First-principles data

[PET-OMat-S+D3(BJ) (machine-learned potential)] In₃PSb₂ [#156] (remark: without LO-TO splitting): highest zone-center phonon frequency = 298 cm⁻¹
[PET-OMat-S (machine-learned potential)] NiGeN2 [P63/mmc] (remark: without LO-TO splitting): highest zone-center phonon frequency = 689 cm⁻¹
[LDA] LaFBr2 [P63/mmc] (remark: without LO-TO splitting): highest zone-center phonon frequency = 329 cm⁻¹
[HSE] Zn₃Sc₂Os [#123] (remark: without LO-TO splitting): highest zone-center phonon frequency = 325 cm⁻¹
[HSE06+D3(BJ)] GaAlSb2S6 [R3m] (remark: without LO-TO splitting): highest zone-center phonon frequency = 408 cm⁻¹
[GGA-PBEsol] CaLiSn [#139] (remark: without LO-TO splitting): highest zone-center phonon frequency = 399 cm⁻¹
[HSE] KNaCu₂Se₂ [#164], biaxially strained by -3% in the (0001) plane, cell otherwise fixed (remark: without LO-TO splitting): highest zone-center phonon frequency = 238 cm⁻¹
[PET-MAD-S 1.6 (machine-learned potential)] BaCuZnGa2 [I-4m2] (remark: without LO-TO splitting): highest zone-center phonon frequency = 191 cm⁻¹
[HSE] Ti₄BO [#10] (remark: without LO-TO splitting): highest zone-center phonon frequency = 697 cm⁻¹
[HSE] HfIrPdIn [#216] (remark: without LO-TO splitting): highest zone-center phonon frequency = 160 cm⁻¹
[HSE] HfAuAgZn [#216], with the lattice vectors of HfAuCuZn (remark: without LO-TO splitting): highest zone-center phonon frequency = 166 cm⁻¹
[HSE12s] Ti2Ag [I4/mmm], -1.5% uniaxial strain along [001] (remark: without LO-TO splitting): highest zone-center phonon frequency = 317 cm⁻¹
[PET-OMAD-S (machine-learned potential)] Ge₅SSe₃Te [#107] (remark: without LO-TO splitting): highest zone-center phonon frequency = 250 cm⁻¹
[r²SCAN] Ti₃Ir₂Ga₃ [#189], with the lattice vectors of Ti₃Co₂Ga₃ (remark: without LO-TO splitting): highest zone-center phonon frequency = 371 cm⁻¹
[r²SCAN] zincblende aluminum phosphide, uniaxial strain ε = +3.6% along [111] (remark: without LO-TO splitting): highest zone-center phonon frequency = 433 cm⁻¹ [lab value: unstrained AlP (F-43m): zone-centre TO phonon = 13.2 THz]
[PET-OMat-S (machine-learned potential)] vanadium carbide [#63], with the lattice vectors of VB (remark: without LO-TO splitting): highest zone-center phonon frequency = 479 cm⁻¹
[r²SCAN] BeZnS₂ [#122] (remark: without LO-TO splitting): highest zone-center phonon frequency = 557 cm⁻¹
[r²SCAN] ordered In₀.₄Al₀.₆N [#160], under biaxial strain of +2% in the (0001) plane (remark: without LO-TO splitting): highest zone-center phonon frequency = 829 cm⁻¹
[HSE] Li₃YSc₂S₃Te₃ [#157], biaxially strained by +1.6% in the (101̄0) plane, cell otherwise fixed (remark: without LO-TO splitting): highest zone-center phonon frequency = 351 cm⁻¹
[r²SCAN] ZnGeTeO₆ [#149] (remark: without LO-TO splitting): highest zone-center phonon frequency = 710 cm⁻¹
[HSE] KVCl₃ [#194] (remark: not the ground state; without LO-TO splitting): highest zone-center phonon frequency = 333 cm⁻¹
[HSE12] SrMgGa₃ [#119], with the lattice vectors of SrMgAl₃ (remark: without LO-TO splitting): highest zone-center phonon frequency = 229 cm⁻¹
[r²SCAN] CuSnBi [#186], at a pressure of 4 GPa (remark: without LO-TO splitting): highest zone-center phonon frequency = 185 cm⁻¹
[HSE] Mg₂Hg₂ZnS₅ [#160], under biaxial strain of -0.75% in the (112̄0) plane (remark: without LO-TO splitting): highest zone-center phonon frequency = 398 cm⁻¹
[CHGNet 0.3.0 (machine-learned potential)] K2NiF4-type barium orthostannate, [001], [100] shear strain component = +3% (remark: without LO-TO splitting): highest zone-center phonon frequency = 513 cm⁻¹
[r²SCAN] BaCaPd [P21/m], on the lattice of BaCaNi (remark: without LO-TO splitting): highest zone-center phonon frequency = 181 cm⁻¹
[MACE-MPA-0 (machine-learned potential)] Ag₂SiTeO₆ [#146] (remark: without LO-TO splitting): highest zone-center phonon frequency = 672 cm⁻¹
[PET-OMAD-S (machine-learned potential)] Ga₂AlN₂As [#8], with the lattice vectors of Ga₂AlN₂P (remark: without LO-TO splitting): highest zone-center phonon frequency = 676 cm⁻¹
[LDA] carbon disulfide [#167], at a pressure of 4 GPa (remark: without LO-TO splitting): highest zone-center phonon frequency = 1594 cm⁻¹ [lab value: CS2 (Cmce) at ambient pressure: highest zone-centre phonon = 1530 cm⁻¹ (ATR infrared)]
[GGA-PBEsol] Ga3AlBP5 [Imm2] (remark: without LO-TO splitting): highest zone-center phonon frequency = 624 cm⁻¹
[GGA-PBEsol] Rb₂TeS₂ [#36], under biaxial strain of +3% in the (001) plane (remark: without LO-TO splitting): highest zone-center phonon frequency = 314 cm⁻¹
[PET-OMAD-S (machine-learned potential)] BaMg₃La₂ [#123] (remark: without LO-TO splitting): highest zone-center phonon frequency = 193 cm⁻¹